zinc-blende cadmium(II) telluride [F-43m, cubic], (001) biaxial strain, ε = -1.5% | PET-OMAD-S (machine-learned potential) | average volume per atom 33.9 A^3/atom; vs experimental value: unstrained CdTe (F-43m): volume = 34.01 Å³/atom (diffraction)
TaTiMo [I4mm, tetragonal] | DFT-r2SCAN | average volume per atom 16.7 A^3/atom
BN (boron nitride) [Fmm2, orthorhombic], at a pressure of 4 GPa | GFN1-xTB (tight binding) | average volume per atom 8.0 A^3/atom; vs experimental value: BN (F-43m) at ambient pressure: volume = 5.91 Å³/atom (diffraction)
3C-elemental silver | DFT-PBEsol | average volume per atom 16.6 A^3/atom; vs experimental value: volume = 16.87 Å³/atom (diffraction)
IrCu [P4/mmm, tetragonal] | DFT-PBE | average volume per atom 13.4 A^3/atom
InGaAlAs3 [Imm2, orthorhombic] | PET-OMAD-S (machine-learned potential) | average volume per atom 24.5 A^3/atom
cubic dirubidium selenide | DFT-r2SCAN | average volume per atom 43.3 A^3/atom; vs experimental value: volume = 42.97 Å³/atom (diffraction)
Ag3OI [Pm-3m, cubic] | MACE-MPA-0 (machine-learned potential) | average volume per atom 19.8 A^3/atom
GaAl2As3 [I-4m2, tetragonal] | LAK | average volume per atom 23.7 A^3/atom
Hf2TiNbN4 [I-4m2, tetragonal] | DFT-r2SCAN | average volume per atom 10.9 A^3/atom
GaAlP2 [P-4m2] | DFT-PBE | average volume per atom 21.0 A^3/atom
diamond-cubic germanium [Fd-3m, cubic], at a pressure of 0.5 GPa | Tersoff (force field) | average volume per atom 22.5 A^3/atom; vs experimental value: Ge (Fd-3m) at ambient pressure: volume = 22.64 Å³/atom (298 K, diffraction)
RhPt [P4/mmm, tetragonal] | DFT-PBEsol | average volume per atom 14.2 A^3/atom
GaBP2 [P3m1, trigonal] | PBEsol+D3 | average volume per atom 15.6 A^3/atom
BSb (boron antimonide) [F-43m, cubic] | AM05 | average volume per atom 17.9 A^3/atom
rock-salt calcium monotelluride, at a pressure of 8 GPa | PBEsol+D3(BJ)+SOC | average volume per atom 26.0 A^3/atom; vs experimental value: CaTe (Fm-3m) at ambient pressure: volume = 31.93 Å³/atom (diffraction)